First-principles data

Pd3CoAg2 (P4/mmm) | HSE06 | volume: 15.4 Å³ per atom
Ti2RuSi2 (C2/m) | PET-MAD-S 1.6 (machine-learned potential) | volume: 14.5 Å³ per atom
Y2NBi (No. 129) | r²SCAN+SOC | volume: 23.4 Å³ per atom
gamma-InSe (R3m), -2% uniaxial strain along [1-100] | HSE06+D3 | volume: 29.8 Å³ per atom
Zr4InAl (P-6m2) | HSE12 | volume: 21.4 Å³ per atom
Al2NP (No. 26) | PET-OMAD-S (machine-learned potential) | volume: 14.7 Å³ per atom
Ti3Mo5 (No. 115) | PBEsol | volume: 15.3 Å³ per atom
TiV2S4Se2 (No. 164) | r²SCAN+rVV10 | volume: 19.2 Å³ per atom
BaPbW2O8 (No. 119) | N12 | volume: 18.2 Å³ per atom
Ga2TaAsO8 (No. 65), -3.6% biaxial strain in the (010) plane | PBEsol | volume: 9.8 Å³ per atom
Hg6SSe2Te3 (No. 156) | PET-OMAD-S (machine-learned potential) | volume: 31.1 Å³ per atom
Sc2Co3Ga (No. 166) | PBEsol | volume: 13.6 Å³ per atom
InGaAlVAs4 (No. 6), +0.8% uniaxial strain along [100] | r2SCAN | volume: 24.4 Å³ per atom
Ca4TeSeF4 (No. 65), +2% biaxial strain in the (001) plane | HSE06 | volume: 19.2 Å³ per atom
chalcopyrite CuAlTe2 | r2SCAN | volume: 27.4 Å³ per atom
HfSe2 (No. 186) | rVV10 | volume: 26.1 Å³ per atom
NaS (No. 160) | vdW-DF2 | volume: 23.4 Å³ per atom; vs experimental value: NaS (R-3m): volume 26.23 Å³/atom (diffraction)
ordered Ge0.2Sn0.8Se0.2Te0.8 (No. 107) | HISS | volume: 30.5 Å³ per atom
AlB2-type ZrB2 | rMS-RPBEl | volume: 10.3 Å³ per atom; vs experimental value: volume 10.18 Å³/atom (diffraction)
Ag2SiS3 (No. 9), -3% uniaxial strain along [010] | HSE06 | volume: 21.4 Å³ per atom
RbKMgH4 (I4mm), at 10 GPa | SCAN+rVV10 | volume: 12.6 Å³ per atom
Ga5P3As2 (Cm) | LDA | volume: 20.8 Å³ per atom
ordered Zr0.5Hf1.5Ta (No. 123) | MS1 | volume: 20.3 Å³ per atom
PtPd3 (No. 65) | r2SCAN | volume: 15.0 Å³ per atom